Formula & Space group & System & Theory & Remark & Result & measured \\
\hline
rhombohedral dithallium oxide & No. 166 & 2D sheet, 4 ML & r²SCAN+rVV10 & doubtful & harmonic mean of the directional hole effective masses 2.986 mₑ & - \\
tetragonal Hf₂TiCN₂ & No. 139 & (001) face, t_film = 6.9 Å & DFT (PBE) & - & DOS within ~0.2 eV of EF 0.313 states/eV per atom & - \\
body-centered tetragonal zinc monoxide & - & (100) face, t_film = 8.3 Å & DFT (PBEsol) & - & surface energy σ 0.67 J/m² & - \\
trigonal ScGaS₃ & No. 156 & 2D sheet, 1-layer & TPSS & doubtful & valence band maximum below the vacuum level 5.04 eV & - \\
tetragonal Ti₂NbN₃ & No. 139 & - & PET-MAD-S 1.6 (machine-learned potential) & - & wavenumber of the lowest-lying optical phonon at the Brillouin zone centre (negative if imaginary) -35.78 cm⁻¹ & - \\
β-tin elemental silicon & No. 141 & (110) face, t_film = 8.5 Å & DFT (PBE) & - & E_vac − EF 4.64 eV & Si (Fd-3m): work function = 4.7 eV (single crystal, (110) face, clean reconstructed surface) \\
triclinic Rh₂SbSe₈ & No. 2 & - & DFT (PBE) & - & shear sound speed (polycrystalline) 2.103 km s⁻¹; Debye temperature from elastic constants 246.2 K & - \\
Sb2Te3 & R-3m & sheet, 1 layer & HSE06+D3(BJ) & - & computed band gap 1.02 eV & bulk Sb2Te3 (layered quintuple-layer structure, R-3m): band gap = 0.2 eV (scanning tunneling spectroscopy) \\
orthorhombic SiGe & No. 53 & (100) face, d_slab = 4.0 Å, hydrogen termination & GLLB-SC & - & computed band gap 3.02 eV & Si0.5Ge0.5 (alloy, amorphous): optical gap = 1.43 eV (film, hydrogenated a-Si,Ge:H, about 50 at.% Ge, magnetron sputtered, Tauc plot) \\
tetragonal germanium(IV) oxide & - & nitrogen at the oxygen position, site fraction 1/16 & DFT (PBEsol) & - & computed ε(lowest unoccupied) − ε(highest occupied) 0.575 eV & - \\
orthorhombic W₂MoSi₆ & No. 21 & (001) face, t_film = 6.6 Å & SevenNet-l3i5 (machine-learned potential) & - & surface energy σ 1.39 J/m² & - \\
ScIn2AlGa2N6 & Cm & - & PW91 & - & me* 0.17 mₑ & - \\
tetragonal silicon(IV) selenide & No. 122 & (110) face, t_film = 6.0 Å & PBE+D3 & - & valence band maximum below the vacuum level 5.96 eV & - \\
monoclinic Cd₂Sn₂AsP₃ & No. 5 & indium at the cadmium position, site fraction 1/8 & DFT-LDA & doubtful: it includes the strain energy of another functional's geometry & ΔE_sub 0.28 eV & - \\
tetradymite-type Bi2Te2Se & R-3m & sheet, 2 layers & PBE+D3(BJ) & - & CBM depth below vacuum 4.59 eV & - \\
rhombohedral Cd₅S₃Se₂ & No. 160 & (11-20) face, t_film = 6.4 Å & revPBE+D3 & - & valence band maximum below the vacuum level 5.71 eV & - \\
hexagonal CaNi₄PbSi₂ & No. 187 & neutral silicon-on-lead antisite defect, relative to the pure elements, supercell of 32 atoms & DFT (PBE) & doubtful: it includes the strain energy of another functional's geometry & defect formation enthalpy ΔHf -0.50 eV & - \\
Ti2P & P-62m & neutral Ti-on-P antisite (site 1 of 2), 27-atom cell & DFT (PBE) & - & DOS within ~0.4 eV of EF 0.841 states/eV per atom & - \\
layered hexagonal aluminium nitride & - & (11-20) face, t_film = 5.0 Å & DFT (PBE) & - & CBM depth below vacuum 3.12 eV & AlN (wurtzite, P63mc): electron affinity = 1.9 eV (298 K) \\
CsCl-type MgAu & - & (110) face, t_film = 16.1 Å & DFT (PBEsol) & - & ⟨dNN⟩ 2.805 Å; distance between the top and bottom atomic planes of the slab 13.97 Å; minimum distance between any two atoms 2.764 Å & - \\
titanium disilicide & - & film, in (010) orientation,, around 10 angstroms thick, outermost silicon swapped out for germanium & DFT (PBE) & - & DOS within ~0.2 eV of EF 0.522 states/eV per atom & - \\
monoclinic W₂MoGe₂Si₄ & No. 8 & aluminum at the silicon position (next to 2 Ge, 3 Mo, 3 Si and 2 W), site fraction 1/12 & DFT (PBEsol) & - & DOS within ~0.4 eV of EF 0.197 states/eV per atom & - \\
K2PtCl6-type rubidium hexachlorotitanate(IV) & - & - & DFT (PBEsol) & - & ΔEf -1.90 eV per atom & formation enthalpy = -2.048 eV/atom (powder, 298.15 K, National Bureau of Standards evaluation of solution calorimetry and decomposition pressures) \\
orthorhombic ZrNb₂CN₂ & No. 71 & - & MACE-MPA-0 (machine-learned potential) & - & cell volume per atom 11.5 Å3/atom & - \\